1. Ga3Al2P4Sb [Cm]: DFT-PBEsol computed VBM–CBM gap 0.72 eV
2. monoclinic LuS2 [#12]: DFT-HSE06 computed VBM–CBM gap 2.92 eV
3. orthorhombic AsB2Ga2In2Sb5 [#25], at a pressure of 4.5 GPa: DFT-r2SCAN lattice constant a 4.037 Å, unit cell dimension b 12.18 Å, lattice parameter c 5.909 Å, density 6.141 g/cc, average nearest-neighbor distance ⟨d_NN⟩ 2.378 Å, distance from gallium to the closest atom in its first coordination shell 2.388 Å
4. Co3Ru [P-6m2]: DFT-PBEsol total magnetic moment per atom 0.99 Bohr magnetons per atom
5. tetragonal Co3Ir4V [#139]: DFT-r2SCAN (remark: doubtful) bulk elastic modulus 211 GPa
6. trigonal Al2As3Ga [#156], +1.2% (0001) biaxial strain: DFT-HSE06 computed VBM–CBM gap 1.85 eV
7. orthorhombic Ba3O8Pb2Sr [#38]: MACE-MPA-0 (machine-learned potential) (remark: without LO-TO splitting) highest optical phonon frequency at Γ 645 1/cm
8. monoclinic Mg2Rh4Si3SnY2 [#12], 46% unlike-species pairs, P-1 ordering: vdW-DF2 (remark: doubtful: it includes the strain energy of another functional's geometry) enthalpy of formation -0.64 eV/atom
9. hexagonal Cu3Ta [#194]: vdW-DF-cx cell volume per atom 13.1 Å^3/atom
10. orthorhombic BaF4Mg [#63]: DFT-HSE06 computed VBM–CBM gap 9.45 eV; vs experimental value: BaF4Mg (Cmc21): optical gap 9.5 eV (absorption onset from transmission and excitation spectra)
11. cubic LaFeO3 [Pm-3m]: MACE-MPA-0 (machine-learned potential) relative total energy (P4/mbm phase taken as zero) 58.95 meV atom⁻¹
12. orthorhombic ClNO [#62]: rVV10 computed minimum direct band gap 1.545 eV
13. rhombohedral As2SSe2 [#166], ε = +2.4% along [11-20], all other strain components zero: HSE06+D3 average nearest-neighbor distance ⟨d_NN⟩ 2.603 Å, distance from selenium to the closest atom in its first coordination shell 2.580 Å, maximum distance from Se to its first-shell neighbors 2.602 Å
14. triclinic As2BGa3PSb [#1]: DFT-PBEsol (remark: doubtful) effective mass of electrons 0.18 m₀
15. orthorhombic CS2 [#62]: DFT (LDA) enthalpy of formation 0.36 eV/atom
16. V5WFe4 [P4/mmm]: PET-OMat-S (machine-learned potential) cell volume per atom 12.5 Å^3/atom
17. rhombohedral SSb4Se3Te2 [#160], -3% equibiaxial strain in (0001), other strain components zero: r²SCAN+rVV10 (remark: doubtful: the gap is so narrow that the bands may be inverted) effective mass of electrons 0.22 m₀
18. TlYbO2 [R-3m]: MACE-MPA-0 (machine-learned potential) (remark: doubtful: it relaxed to a cell whose proportions differ from the given one's by over 8%) C44 25.35 GPa, Voigt-Reuss-Hill Poisson ratio ν_VRH 0.355, aggregate compressional wave velocity V_P 3.511 km/s, aggregate shear-wave velocity V_S 1.662 km/s, Debye temperature Θ_D from the average sound velocity 226.3 K
19. W5Co [Cmmm]: DFT (LDA) D(E) averaged from about 0.2 eV below to about 0.2 eV above E_F 0.917 states/eV per atom, spin polarisation near the Fermi level -32.80 %, highest spin moment of any atom 1.031 μB
20. monoclinic Al2InNSb2 [#8]: MS-PBEl D(E) averaged from about 0.2 eV below to about 0.2 eV above E_F 0.261 states/eV per atom
21. trigonal CsF6LaPb [#150], 40% unlike-species pairs, P3 ordering: DFT-HSE06 density 6.213 g/cc, average nearest-neighbor distance ⟨d_NN⟩ 2.457 Å, lattice constant a 6.872 Å, lattice parameter c 7.750 Å
22. Sb4S3Se2Te [P3m1], +0.75% uniaxial strain along [1-100]: MACE-MPA-0+D3(BJ) (machine-learned potential) cell volume per atom 26.5 Å^3/atom
23. trigonal Mo2Se8TaV [#156], lattice fixed to that of VMo2TaS8: r²SCAN+rVV10 (remark: doubtful: the average over energy may be far from the value at the Fermi level itself, and can even change the other way) D(E) averaged from about 0.4 eV below to about 0.4 eV above E_F 0.220 states/eV per atom
24. monoclinic Ag2CuFr3P2 [#12]: DFT-PBEsol bulk elastic modulus 24 GPa